compound; space group; system; theory; theoretical smallest direct gap [eV]; observed
InAlP2; P3m1; -; HSE06@PBE; 2.369; Al0.5In0.5P (alloy, F-43m): smallest direct gap = 2.69 eV (film, 5 K)
GeSi₅C₆; P3m1; -; HSE06@PBE; 4.153; -
ordered Hf₀.₂₅Zr₀.₇₅O₂; I4̄2m; under 3 GPa; r2SCAN; 4.749; -
Ga₂In₂SSe₃; P3m1; under biaxial strain of +2.4% in the (0001) plane, other dimensions fixed; HSE06@PBE; 0.810; -